Ru<sub>15</sub>SSi<sub>16</sub> (R3, #146)
functional: DFT-r2SCAN
lattice constant a: 13.24 Å
lattice constant c: 8.283 Å

Mn<sub>2</sub>FeCo<sub>2</sub>Ni<sub>7</sub> (P4mm, #99), substitutional Cu impurity at the Mn site (next to 12 Ni), 1 in 8
functional: DFT-PBEsol
lattice constant a: 3.491 Å
lattice constant c: 10.48 Å
mean distance from the doped site to its 12 nearest neighbours: 2.475 Å
change in volume per atom: -0.212 %

monoclinic WO<sub>3</sub> (P2<sub>1</sub>/c, #14), substitutional Ir impurity at the W site (site 2 of 2), 1 in 8
functional: DFT-PBEsol
lattice constant a: 7.527 Å
lattice constant b: 7.562 Å
lattice constant c: 10.67 Å
mean distance from the doped site to its 6 nearest neighbours: 1.890 Å
change in volume per atom: -1.412 %

Sc4RuRh2Sn (R-3m), Bi substituting for Sn, 1 in 4
functional: DFT-r2SCAN
lattice constant a: 4.633 Å
lattice constant c: 23.35 Å
mean distance from the doped site to its 14 nearest neighbours: 3.152 Å
change in volume per atom: 0.895 %

Ag<sub>4</sub>Cu<sub>8</sub>O<sub>15</sub>F (P1, #1)
functional: DFT-r2SCAN
lattice constant a: 6.320 Å
lattice constant b: 6.347 Å
lattice constant c: 7.856 Å

Sr<sub>3</sub>VSi<sub>2</sub>O<sub>8</sub> (P-3m1, #164)
functional: DFT-r2SCAN
lattice constant a: 5.465 Å
lattice constant c: 6.977 Å

La<sub>2</sub>Zn<sub>2</sub>Al<sub>3</sub> (Cmcm, #63)
functional: DFT-r2SCAN
lattice constant a: 4.584 Å
lattice constant b: 19.52 Å
lattice constant c: 7.182 Å

ordered Mg<sub>0.5</sub>Zn<sub>0.5</sub>Sc (Fm-3m, #225)
functional: DFT-r2SCAN
lattice constant a: 6.907 Å

Ga2S2Te (I41md), Se substituting for Ga, 1 in 12
functional: DFT-HSE06
lattice constant a: 7.206 Å
lattice constant c: 10.86 Å
mean distance from the doped site to its 4 nearest neighbours: 2.807 Å
change in volume per atom: 6.406 %

ScAl<sub>2</sub>Si (I-4m2, #119)
functional: DFT-r2SCAN
lattice constant a: 3.888 Å
lattice constant c: 8.668 Å
density: 3.220 g/cm³
mean distance to the nearest neighbour: 2.749 Å
shortest distance between two atoms: 2.749 Å

TaSe<sub>3</sub> (P2<sub>1</sub>/m, #11)
functional: r²SCAN+D3(BJ)
lattice constant a: 9.881 Å
lattice constant b: 3.506 Å
lattice constant c: 10.48 Å
density: 7.975 g/cm³
mean distance to the nearest neighbour: 2.620 Å
β of the conventional cell: 106.5 °
experimental value: a = 9.822, b = 3.495 Å (monoclinic layered TaSe3, single crystal, 298 K, single-crystal XRD, on the paper's own axes)

Ti3Ir2Sn3 (P-62m)
functional: DFT-r2SCAN
lattice constant a: 7.421 Å
lattice constant c: 2.988 Å

Cs<sub>2</sub>MnBr<sub>6</sub> (Fm-3m, #225), substitutional In impurity at the Mn site, 1 in 4
functional: DFT-r2SCAN
lattice constant a: 10.77 Å
mean distance from the doped site to its 6 nearest neighbours: 2.699 Å
change in volume per atom: 0.628 %

Ti4Cu3Al (P4mm), Hf substituting for Ti (site 2 of 4), 1 in 16
functional: DFT-r2SCAN
lattice constant a: 3.007 Å
lattice constant c: 13.15 Å
mean distance from the doped site to its 14 nearest neighbours: 2.943 Å
change in volume per atom: 1.089 %

Au<sub>4</sub>Ag<sub>3</sub>Bi (Pmma, #51)
functional: DFT-r2SCAN
lattice constant a: 9.452 Å
lattice constant b: 6.370 Å
lattice constant c: 5.057 Å

PrLiIn<sub>5</sub> (P4/mmm, #123)
functional: DFT-PBEsol
lattice constant a: 4.713 Å
lattice constant c: 7.474 Å
density: 7.220 g/cm³
mean distance to the nearest neighbour: 2.925 Å
mean distance from Pr to its 12 nearest neighbours: 3.274 Å

Sr<sub>2</sub>Bi<sub>2</sub>O<sub>2</sub>Se<sub>3</sub> (C2/m, #12), substitutional P impurity at the Se site (10-fold site), 1 in 9
functional: DFT-r2SCAN
lattice constant a: 13.58 Å
lattice constant b: 4.073 Å
lattice constant c: 9.582 Å
mean distance from the doped site to its 10 nearest neighbours: 3.178 Å
change in volume per atom: -1.282 %

Ra<sub>2</sub>HgAs<sub>2</sub> (P4/mbm, #127), substitutional Si impurity at the As site, 1 in 12
functional: DFT-r2SCAN
lattice constant a: 8.657 Å
lattice constant c: 4.644 Å
mean distance from the doped site to its nearest neighbour: 2.341 Å
change in volume per atom: 0.528 %

Mn2Co3Si (Cmmm)
functional: DFT-PBEsol
lattice constant a: 3.948 Å
lattice constant b: 11.91 Å
lattice constant c: 5.566 Å
density: 7.986 g/cm³
mean distance to the nearest neighbour: 2.391 Å
shortest distance between two atoms: 2.363 Å

Ta<sub>2</sub>WTiC<sub>4</sub>, (100) thin film, about 9 Å thick
functional: DFT-PBEsol
lattice constant a: 4.382 Å
lattice constant b: 8.737 Å
mean distance to the nearest neighbour: 2.091 Å
height between the outermost atoms: 6.761 Å

Rh<sub>3</sub>InPbS<sub>2</sub> (R-3m, #166)
functional: DFT-r2SCAN
lattice constant a: 5.688 Å
lattice constant c: 13.81 Å
experimental value: a = 5.62, c = 13.69 Å (hexagonal)

Ga<sub>4</sub>Al<sub>2</sub>AsSb<sub>5</sub> (P1, #1), substitutional B impurity at the Ga site (site 2 of 4), 1 in 12
functional: DFT-r2SCAN
lattice constant a: 4.261 Å
lattice constant b: 8.523 Å
lattice constant c: 9.516 Å
mean distance from the doped site to its 4 nearest neighbours: 2.298 Å
change in volume per atom: -2.372 %

AgCuAl (I4mm, #107)
functional: DFT-r2SCAN
lattice constant a: 3.113 Å
lattice constant c: 8.863 Å
density: 7.673 g/cm³
mean distance to the nearest neighbour: 2.591 Å
shortest distance between two atoms: 2.532 Å

Pd5Al3 (Pbam)
functional: DFT-r2SCAN
lattice constant a: 5.373 Å
lattice constant b: 10.52 Å
lattice constant c: 4.043 Å
experimental value: a = 5.35, b = 10.41, c = 4.03 Å (diffraction, on the paper's own axes)

Mo6IrPt (Pm-3)
functional: DFT-r2SCAN
lattice constant a: 4.983 Å

RbTlS<sub>5</sub> (Cm, #8)
functional: DFT-HSE06
lattice constant a: 11.01 Å
lattice constant b: 8.990 Å
lattice constant c: 4.690 Å

Y2WO6 (P42/mnm), Nb substituting for W, 1 in 4
functional: DFT-r2SCAN
lattice constant a: 4.975 Å
lattice constant c: 9.957 Å
mean distance from the doped site to its 6 nearest neighbours: 1.992 Å
change in volume per atom: 0.871 %

Magnéli phase Ti<sub>6</sub>O<sub>11</sub>, substitutional Cl impurity at the O site (site 3 of 11), 1 in 22
functional: DFT-r2SCAN
lattice constant a: 5.634 Å
lattice constant b: 7.322 Å
lattice constant c: 9.722 Å
mean distance from the doped site to its 3 nearest neighbours: 2.354 Å
change in volume per atom: 3.818 %

Ti<sub>2</sub>ZnN MAX phase, substitutional Al impurity at the Zn site, 1 in 8
functional: DFT-r2SCAN
lattice constant a: 3.004 Å
lattice constant c: 13.34 Å
mean distance from the doped site to its 12 nearest neighbours: 2.912 Å
change in volume per atom: 0.159 %

WTi<sub>2</sub>C<sub>2</sub>Si (P6<sub>3</sub>/mmc, #194), substitutional Bi impurity at the Si site, 1 in 8
functional: DFT-r2SCAN
lattice constant a: 3.097 Å
lattice constant c: 17.62 Å
mean distance from the doped site to its 6 nearest neighbours: 2.811 Å
change in volume per atom: 1.813 %

InAlO<sub>3</sub> (R3, #146), substitutional Sn impurity at the Al site (site 2 of 2), 1 in 8
functional: DFT-PBEsol
lattice constant a: 5.153 Å
lattice constant c: 14.94 Å
mean distance from the doped site to its 6 nearest neighbours: 2.103 Å
change in volume per atom: 2.437 %

ordered Mg<sub>0.875</sub>Zn<sub>0.125</sub>O (R-3m, #166)
functional: DFT-r2SCAN
lattice constant a: 2.974 Å
lattice constant c: 58.26 Å